Calculated properties

formula, symmetry, system, functional, remark, result, experiment
PbFe2F8, "I422, #97", -, PBE+U, -, magnetization M 0.00 μB/atom, -
ordered In0.25Ga0.5Al0.25As, "Pm, #6", -, GW (G0W0 from PBE), -, calculated lowest direct bandgap 1.255 eV, -
cubic perovskite CsGeBr3, -, -, PBE, -, theoretical density 4.158 g/cc; average nearest-neighbor distance 3.045 Å; lattice constant a 5.623 Å; avg. NN distance at the Ge site (6 neighbors) 2.812 Å, -
RuIrSi4, "R-3m, #166", +1% biaxial strain in the (0001) plane, PBE, -, electronic density of states near the Fermi level (within about 0.2 eV) 0.536 states/eV per atom; strain energy Es 1.062 meV per atom; average in-plane stress (σxx + σyy)/2 (tensile > 0) 0.856 GPa, -
mattagamite (CoTe2), -, -, LDA, -, mean atomic volume 20.7 Å^3/atom, volume = 21.60 Å³/atom (diffraction)
TiO2-II, "Pbcn, #60", -, LDA, doubtful: it includes the strain energy of another functional's geometry, formation energy from the elements -3.39 eV/atom, TiO2 (phase not stated): formation enthalpy = -939.7 kJ/mol (298.15 K)
Pb2TiSnO6, "P4mm, #99", "+3.6% biaxial strain in the (110) plane, other dimensions held", PBE, -, electron effective mass m* 0.47 m0, -
Al7P3As4, "C2, #5", +2% biaxial strain in the (001) plane, GFN1-xTB (tight binding), -, strain energy Es 5.747 meV per atom; average in-plane stress (σxx + σyy)/2 (tensile > 0) 2.095 GPa, -
beta-CuCl, -, +2% uniaxial strain along [1-100], PET-OMat-S+D3(BJ) (machine-learned potential), -, lowest zone-centre optic mode frequency (negative when imaginary) 28.12 cm-1, -
ordered Na0.5Li0.5NbO3, "R3, #146", +1.5% uniaxial strain along [0001], LDA, -, harmonic average of the effective mass of holes over crystal directions 2.801 m0, -
GeSe, -, "sheet, on the lattice of GeS", rVV10, doubtful: it relaxed to a cell whose proportions differ from the given one's by over 8%, harmonic average of the effective mass of holes over crystal directions 0.155 m0, -
TaWTiN3, "P-62c, #190", -, r2SCAN, -, calculated VBM–CBM gap 0.00 eV, -